compound	symmetry	system	theory	theoretical E_gap [eV]	experiment
RuB2	Pmmn	+1% biaxial strain in the (100) plane, other dimensions held	r2SCAN+SOC	0.00	unstrained RuB2 (Pmmn): band gap 0 eV (a metal, no gap)